First-principles data

DFT-PBEsol gives WCo3PtNi3 [P-4m2] a volume per atom of 11.5 Å^3/atom.
MACE-MPA-0 (machine-learned potential) predicts that Hf3Mo3CN5 [P3m1] has a volume per atom of 11.1 Å^3/atom.
DFT-PBE gives ordered Ta0.5Nb0.5N [Imm2] a volume per atom of 10.9 Å^3/atom.
GFN1-xTB (tight binding) gives SnGe4Si7 [Cm] a volume per atom of 23.4 Å^3/atom.
DFT-PBE predicts that ordered Na0.25K0.75H [Pmmm] has a volume per atom of 20.9 Å^3/atom.
DFT-PBE predicts that cubic strontium zirconium trioxide has a volume per atom of 14.5 Å^3/atom. In the lab, SrZrO3 (Pnma) shows a volume of 13.79 Å³/atom (diffraction).
DFT-PBE predicts that C15 RbBi2 (-1% biaxial strain in the (001) plane) has a volume per atom of 38.1 Å^3/atom.
DFT-r2SCAN gives TaC (tantalum(IV) carbide) [P63/mmc] a volume per atom of 13.1 Å^3/atom. When TaC (Fm-3m) is measured, the volume is 11.04 Å³/atom (diffraction).